First-principles data

compound & symmetry & system & measured & functional & volume [Å³/atom] \\
\hline
orthorhombic KScHf$_2$O$_6$ & Amm2 & - & - & SevenNet-0+D3(BJ) (machine-learned potential) & 13.8 \\
monoclinic YIn$_2$Cu$_3$O$_6$ & C2/m & - & - & DFT-PBEsol & 14.2 \\
orthorhombic W$_5$Mo & Cmmm & - & - & EAM (force field) & 15.8 \\
tetragonal CaCoNiAs$_2$ & I$\bar{4}$m2 & - & - & AM05 & 16.1 \\
tetragonal BaSr$_2$Ru$_3$O$_9$ & P4/mmm & uniaxial strain ∥ [100]: -3% & - & DFT-PBE & 12.6 \\
trigonal Sn$_4$PtSe$_{10}$ & P$\bar{3}$m1 & uniaxial strain ∥ [11$\bar{2}$0]: +3% & - & rev-vdW-DF2 & 25.0 \\
ZrTiSi4 & Amm2 & -0.5% uniaxial strain along [010] & - & DFT-PBE & 15.6 \\
TiVW2N2 & C2221 & -1% biaxial strain in the (001) plane & - & DFT-r2SCAN & 11.4 \\
demicheleite-(Cl) (bismuth sulfide chloride) & - & uniaxial strain ∥ [010]: -1.5% & unstrained BiSCl (Pnma): volume 25.79 Å³/atom (diffraction) & PBE+D3(BJ) & 25.1 \\
ScLuTi2O6 & P-3m1 & - & - & DFT-PBE & 12.1 \\
CdZnO2 & R3m & - & - & DFT-PBEsol & 13.9 \\
monoclinic ordered Si$_{0.5}$Ge$_{0.25}$Sn$_{0.25}$ & Cm & - & - & GFN1-xTB (tight binding) & 24.6 \\